- MgMn3S4 [P-4m2]: HSE magnetic moment 0.00 μB per atom
- Ni6Pt5Mn [#123]: WC magnetic moment 0.71 μB per atom
- GaMn3N [#221], biaxially strained by +1.6% in the (001) plane: GGA-PBE magnetic moment 0.58 μB per atom
- ScBi2FeO6 [R3], +3% biaxial strain in the (0001) plane: mBJ magnetic moment 0.50 μB per atom
- CuNi [#221]: rSCAN (remark: doubtful) magnetic moment 0.13 μB per atom
- NbTaV2O8 [#6], in the ferromagnetic phase: vdW-DF-C09 magnetic moment 0.28 μB per atom
- VLuCa2O6 [#14]: r²SCAN magnetic moment 0.00 μB per atom
- CuAgCo [#44], at 3 GPa: LDA magnetic moment 0.50 μB per atom
- tapiolite-(Mn) (Ta2MnO6): r²SCAN magnetic moment 0.56 μB per atom
- CaLa2FeO6 [R-3]: GGA-PBEsol magnetic moment 0.20 μB per atom
- TiCr2Ge6 [C222]: GGA-PBEsol magnetic moment 0.22 μB per atom
- TaTiV2O8 [Cm], -3% biaxial strain in the (001) plane: GGA-PBEsol magnetic moment 0.25 μB per atom
- VBrCl [#8], uniaxially strained by -1% along [100]: optB88-vdW magnetic moment 0.00 μB per atom
- YMn6Sn6 [P6/mmm], +2.4% uniaxial strain along [0001], other dimensions held: GGA-PBE magnetic moment 1.03 μB per atom
- TiNiCdTe4, isolated sheet, +1.5% equibiaxial in-plane strain: GGA-PBEsol magnetic moment 0.00 μB per atom
- Ni5Fe2 [#166]: r²SCAN magnetic moment 1.29 μB per atom
- CdEuSTe [#160]: revPBE+U magnetic moment 1.75 μB per atom
- NiRhCo2 [R-3m], on the lattice of IrRhCo2: GGA-PBE magnetic moment 1.25 μB per atom
- PtSn2VS8, isolated sheet, +0.8% equibiaxial in-plane strain: HSE magnetic moment 0.08 μB per atom
- TlNaNiF4 [I4mm]: r²SCAN magnetic moment 0.29 μB per atom
- Eu4Ti3O10 [I4/mmm]: PBE+U magnetic moment 1.65 μB per atom
- CoNaAs3O9 [#9]: r²SCAN magnetic moment 0.21 μB per atom
- PdFe3 [Cmmm]: LDA magnetic moment 2.07 μB per atom
- AlNiCoIr [#216]: RPBE magnetic moment 0.57 μB per atom
- L12 Pd3Ni: LAK (remark: doubtful) magnetic moment 0.53 μB per atom
- VHf11O24 [#25]: r²SCAN magnetic moment 0.03 μB per atom
- stannite Cu2MnSnS4 [I-42m]: GGA-PBE magnetic moment 0.61 μB per atom [observed: saturation moment per atom 0.5875 μB (in a saturating field, 1.4 K, vibrating-sample magnetometry)]
- PtFeB2 [#38]: GGA-PBEsol magnetic moment 0.29 μB per atom
- Sn3Fe13 [#221], lattice parameters set to Fe13Ge3 values: GGA-PBE magnetic moment 1.49 μB per atom
- Fe4YGd3O12 [#6]: PBE+U magnetic moment 0.35 μB per atom
- RuBC [#187]: RPBE (remark: not the ground state) magnetic moment 0.33 μB per atom
- V2NiK3O8 [#164]: r²SCAN magnetic moment 0.21 μB per atom